According to PET-OMAD-S (machine-learned potential), SrB₆ (strontium hexaboride) (Pm3̄m) has a longitudinal speed of sound in a polycrystal of 9.077 km/s, a transverse speed of sound in a polycrystal of 5.777 km/s and an elastic Debye temperature of 866.6 K. In the lab, it shows a Debye temperature of 889 K.
At the DFT (r2SCAN) level, ZrOs (Pm-3m) (remark: doubtful) shows a mean Fermi velocity of 7.405 10⁵ m/s.
According to DFT-PBE, Mo₂WTa (Fm3̄m) has a density of states within about 0.2 eV of the Fermi level of 0.454 states/eV per atom and a mean Fermi velocity of 7.372 10⁵ m/s.
At the DFT-PBEsol level, Cr3Si-type PtV₃ shows a volume of 13.4 Å³ per atom. In the lab, it shows a volume of 13.95 Å³/atom (diffraction).